Computed values

According to BEEF-vdW, NbHf3CN3 (P4/mmm) has a V/N of 11.7 Å³/atom. At the EAM (force field) level, Ag2AuNi (R3m) shows a compression modulus of 121 GPa. At the HISS level, wurtzite-derived ZnSiN2 shows a theoretical lowest direct bandgap of 6.096 eV. According to EAM (force field), MgAgAl4 (C2/m) (+0.8% biaxial strain in the (001) plane) (remark: without LO-TO splitting) has a highest-frequency Γ mode without LO–TO splitting of 324 cm^-1. Experimentally, Sn (Fd-3m) has a volume of 34.19 Å³/atom (diffraction). At the PET-MAD-S 1.6 (machine-learned potential) level, gray tin (Sn) shows a V/N of 35.6 Å³/atom. According to PBEsol, Ru2Al3 (P-3m1) has an e-ph resistivity at 300 K (I ∥ ab) of 18.36 micro-ohm cm, a phonon-limited resistivity along the c axis at 300 K of 27.67 micro-ohm cm, a λ of 0.237 and an electronic mean free path ℓ at 300 K of 9.404 nm. According to vdW-DF-cx, K3H2F (P-3m1) has a Voigt–Reuss–Hill shear modulus of 13.42 GPa, an isotropic Young's modulus in the Voigt–Reuss–Hill (VRH) scheme of 32.37 GPa, a c11 of 35.83 GPa, a c12 of 8.65 GPa and a c13 of 10.76 GPa. At the r2SCAN level, CrSc2N3 (I4/mmm) (remark: not the ground state) shows a ΔH_f of -1.70 eV/atom. According to HSE06+D3(BJ), As2SO (P-1) (remark: doubtful: it includes the strain energy of another functional's geometry) has a ΔH_f of -0.30 eV/atom. According to r2SCAN, Au3Rh (Pm-3m) has a ΔH_f of 0.16 eV/atom. At the r2SCAN level, MgZrRhIn (F-43m) shows a V/N of 18.6 Å³/atom. According to optB88-vdW+SOC, FeCaSrBaO6 (F-43m) has an average DOS within approximately ±0.2 eV of the Fermi level of 0.394 states/eV per atom, a largest local spin magnetic moment μ_spin of 2.219 μ_B and a maximum magnitude of the site-projected orbital moment of 0.003 μ_B.